First-principles data

Q: What does r²SCAN+rVV10 give for AgI in Fm-3m?
A: The ρ_calc is 6.97 g/cm3 and the cohesive energy is 2.57 eV/atom.
In experiments on AgI (iodyrite, P63mc), the density is 5.68 g/cm³. In experiments on AgI (phase not stated), the cohesive energy is 109 kcal/mol (four-coordinate structure).

Q: What does r2SCAN give for Li2ZnIn2 in R-3m?
A: The solar absorptance of a flat surface is 27 %, the plasmonic figure of merit −ε′/ε″ at 250 nm is 2.61, the reflectance at 250 nm is 78 %, the visible light transmittance of a film 10 nm thick is 16 % and the ΔR between polarizations at 250 nm is 0 points.

Q: What does PBEsol give for tetragonal lanthanum carbide?
A: The αK_T (PBEsol, 300 K) is 2.67 MPa/K.

Task: estimate the r2SCAN result for YNbN₂ in P6₃/mmc.
Answer: ρ_calc 7.16 g/cm3, energy above the lowest-energy combination of other phases 0 meV per atom and cohesive energy 6.68 eV/atom

Task: estimate the rev-vdW-DF2 result for TlPbI3 in Cmcm.
Answer: ρ_calc 6.40 g/cm3 and energy above the lowest-energy combination of other phases 0 meV per atom
As measured, it has a density of 6.6 g/cm³ (measured density).

Task: estimate the PBEsol result for CaIr₂Si₂ in I4/mmm.
Answer: formation enthalpy -0.96 eV/atom

Q: What does PBEsol give for AgCdBr₃ in R3c?
A: The calculated band gap is 0.70 eV.

Task: estimate the r²SCAN+rVV10 result for scandium(III) iodide in P6₃/mmc.
Answer: ρ_calc 3.95 g/cm3, energy above the lowest-energy combination of other phases 143 meV per atom and cohesive energy 3.44 eV/atom
When ScI3 (R-3) is measured, the density is 4.65 g/cm³ and the cohesive energy is 3.23 eV per atom (heats of formation).

Q: What does r2SCAN give for TlAlO₂ in I4̄2d?
A: The magnetic moment per atom is 0.00 μ_B/atom.

Q: What does HSE06 give for AgIn₅Te₈ in P4̄2m?
A: The calculated lowest direct bandgap is 1.10 eV.
When AgIn5Te8 (alloy, I-42m) is measured, the band gap is 0.99 eV (UV-vis absorption).

Q: What does r²SCAN+D4, from the Fermi surface give for TaSeS in P6₃mc?
A: The average unscreened plasma frequency is 2.08 eV.

Task: estimate the HSE06 result for Pb₂B₂O₅ in C2/c.
Answer: calculated band gap 3.22 eV

Q: What does rev-vdW-DF2 give for thorium(IV) selenide in P4/n?
A: The magnetic moment per atom is 0.00 μ_B/atom.

Task: estimate the r2SCAN result for Li₂MgTl in Fm3̄m.
Answer: magnetic moment per atom 0.00 μ_B/atom

Q: What does HSE06 give for chromium thiobromide in Pmmn?
A: The calculated lowest direct bandgap is 1.87 eV.
Experiment gives it a band gap of 1.5 eV (single crystal, direct, approximate value).

Task: estimate the time-dependent LDA result for δ1-molybdenum mononitride.
Answer: main peak position of the TDDFT energy-loss function 28.4 eV